* Mo1 S4 V1, neutral vanadium on the Mo site in a sheet, 36-atom simulation cell, with respect to the elemental phases: PET-OMat-S (machine-learned potential) ΔE_f 0.08 eV
* In4 S2 Se3 Te1 (space group Pm), 2D slab, 1-layer: r2SCAN+D4 (remark: doubtful) CBM depth below vacuum 5.56 eV
* 4H-SnS2 (space group P63mc), Zn dopant on a Sn site (Zn_{Sn}), substituted fraction x = 1/8: DFT-r2SCAN calculated widest band gap in the vicinity of the Fermi level 0.858 eV, calculated HOMO-LUMO energy gap ΔE_HL 0.000 eV [lab value: undoped SnS2 (4-layer polytype, P63mc): band gap = 2.22 eV (optical absorption)]
* K1 Sb1 Zn1 (space group P-6m2): HSEsol calculated min. direct gap 1.179 eV
* Au(0001) slab (space group R-3m), t_film = 14.3 Å: rev-vdW-DF2 mean density of states in a window of roughly ±0.2 eV centred on E_F 0.319 states/eV per atom
* 2H delafossite CuAlO2, Rh dopant on a Cu site (Rh_{Cu}), dopant: Rh, 12.5%: DFT-HSE06 calculated widest band gap in the vicinity of the Fermi level 1.157 eV, calculated HOMO-LUMO energy gap ΔE_HL 0.800 eV
* Ni9Si2Sb (space group P4/mmm): mBEEF (remark: doubtful: it includes the strain energy of another functional's geometry) ΔE_f -0.35 eV/atom
* Ti2GaN (space group P63/mmc), Hg substituting for Ga, 1 in 8: DFT-r2SCAN mean density of states in a window of roughly ±0.4 eV centred on E_F 0.423 states/eV per atom
* Al6Ge5 (space group R-3c), substitutional bismuth on the aluminum site, 1 out of 24: DFT-r2SCAN unit-cell parameter a 11.57 Å, unit-cell edge length c 11.72 Å, average distance from the dopant site to its 5 nearest neighbors 2.893 Å, ΔV/V (per-atom volumes) 2.018 %
* In2Ga2S3Te (space group P3m1), neutral Te-on-S antisite (site 3 of 3), 32-atom cell, from the pure elements: r2SCAN+D4 ΔE_f 0.53 eV
* NiAs-type AlAs (space group P63/mmc), Hg dopant on an Al site (Hg_{Al}), substituted fraction x = 1/18: DFT-r2SCAN unit-cell parameter a 3.772 Å, unit-cell edge length c 5.968 Å, average distance from the dopant site to its 6 nearest neighbors 2.759 Å, ΔV/V (per-atom volumes) 1.658 %
* Pd2Cu3 (space group C2/m): WC mean density of states in a window of roughly ±0.4 eV centred on E_F 0.409 states/eV per atom
* SrRuO3 (space group I4/mcm), Sc substituting for Ru, 1 in 8: DFT-HSE06 mean density of states in a window of roughly ±0.4 eV centred on E_F 0.075 states/eV per atom, near-E_F spin polarization -99.60 %, net spin magnetic moment per cell 15 μB, largest atomic spin magnetic moment 1.617 μB
* Co1 Na6 Se4 (space group P63mc), neutral Se vacancy (V_{Se}) (7-fold site), simulation box of 44 atoms: GAM largest atomic spin magnetic moment 2.193 μB
* Pt1 Si2 (space group Fm-3m): DFT-r2SCAN bulk modulus B 169 GPa
* Al4 Co3 Pt1 (space group R3): PET-OMat-S (machine-learned potential) v_t (polycrystal) 3.032 km/s, Debye characteristic temperature from elastic data 430.8 K
* F3 Y1 (space group P-3c1), In dopant on an Y site (In_{Y}), substituted fraction x = 1/6: DFT-r2SCAN unit-cell parameter a 6.763 Å, unit-cell edge length c 6.893 Å, average distance from the dopant site to its 9 nearest neighbors 2.316 Å, ΔV/V (per-atom volumes) -1.198 %
* Cu4 Pt1 (space group I4/m): optB88-vdW mean density of states in a window of roughly ±0.2 eV centred on E_F 0.314 states/eV per atom
* Ca2 O4 Pt1(100) slab (space group Pbam), t_film = 5.7 Å: HISS+SOC calculated min. direct gap 2.089 eV
* Cl6 Mg2 Mn1, 2D slab: DFT-r2SCAN unit-cell parameter a 3.655 Å, b lattice parameter 19.00 Å, thickness t measured between outermost atomic centres 2.765 Å
* Sn2Ge3S2Se3 (space group Cm), neutral S vacancy (5-fold site), 50-atom cell: DFT-r2SCAN calculated HOMO-LUMO energy gap ΔE_HL 0.147 eV
* Co2 Cu1 Ni1(100) slab (space group I-4m2), t_film = 5.3 Å: DFT-PBEsol net magnetization 1.04 μ_B/atom
* As1 O1 Sc2 (space group R-3m): SevenNet-0 (machine-learned potential) (remark: doubtful: it relaxed to a cell whose proportions differ from the given one's by over 8%) ΔE_f -2.03 eV/atom
* orthorhombic GdCrO3(001) slab, t_film = 10.5 Å: DFT-HSE06 (remark: not the ground state) valence band maximum below the vacuum level 5.67 eV
* ThIn2PbTe4 (space group P2/m), Tl substituting for In (site 1 of 2), 1 in 8: DFT-PBEsol substitutional energy -0.34 eV
* CoRu3Ni2Ga6 (space group I4mm): PET-OMat-S (machine-learned potential) volume 13.1 Å^3/atom
* Au7 Ca1 (space group Fm-3m), neutral interstitial Au (Au_{i}), Ca-rich environment, 32 atoms per supercell: MS1 (remark: doubtful: it includes the strain energy of another functional's geometry) ΔE_f 0.51 eV
* Nb1 Ni1 Ta1(100) slab (space group Fddd), t_film = 6.3 Å: DFT-PBEsol surface energy per unit area 2.70 J m⁻²
* Cr3 Cu2 S8 Ta1 (space group P2/m): N12 (remark: not the ground state) mean density of states in a window of roughly ±0.4 eV centred on E_F 0.264 states/eV per atom, near-E_F spin polarization 34.96 %, largest atomic spin magnetic moment 2.722 μB
* Gd2OS2 (space group P21/c), (110) surface, 10.6 Å film: DFT-PBEsol largest atomic spin magnetic moment 6.853 μB
* O2 Zr1 (space group C2/m): DFT-HSE06 calculated energy band gap 5.73 eV [lab value: O2 Zr1 (phase not stated): band gap = 5.6 eV]
* As4 Ga3 In2 P1 (space group Cm), neutral As vacancy (V_{As}) (next to 2 Ga and 2 In), simulation box of 30 atoms: r2SCAN+D3(BJ)-ATM net spin magnetic moment per cell 1 μB, largest atomic spin magnetic moment 0.190 μB